Calculated properties

DFT (PBE) gives ZrTiN2 (P4/mmm) a volume of 11.0 Å³/atom. In the lab, ZnTe (F-43m) shows a volume of 28.22 Å³/atom (diffraction). r2SCAN meta-GGA predicts that ZnTe (F-43m) has a volume of 28.6 Å³/atom. DFT (PBEsol) gives HfZr₃Mn₈ (P3m1) a volume of 13.7 Å³/atom. DFT (PBE) predicts that TlInClBr (P4mm) has a volume of 31.5 Å³/atom. MACE-MPA-0 (machine-learned potential) predicts that InGaAl₃As₅ (R3m) has a volume of 24.6 Å³/atom. RPBE predicts that CsRbPt₃S₄ (Fmm2) (remark: doubtful: it relaxed to a cell whose proportions differ from the given one's by over 8%) has a volume of 30.5 Å³/atom. MACE-MPA-0+D3(BJ) (machine-learned potential) gives LaPtSb (F-43m) a volume of 25.6 Å³/atom. rVV10 predicts that SnGeSeS (Pm) has a volume of 25.6 Å³/atom. DFT (PBE) gives La₂Au₂SnAs (P-6m2) a volume of 25.6 Å³/atom. MACE-MPA-0 (machine-learned potential) gives GaBNAs (Pmn21) a volume of 13.3 Å³/atom. PBE+D3(BJ) predicts that NbSeTe (P63mc) has a volume of 23.3 Å³/atom. DFT (PBE) predicts that LuScAl₂O₆ (P-3m1) has a volume of 11.1 Å³/atom.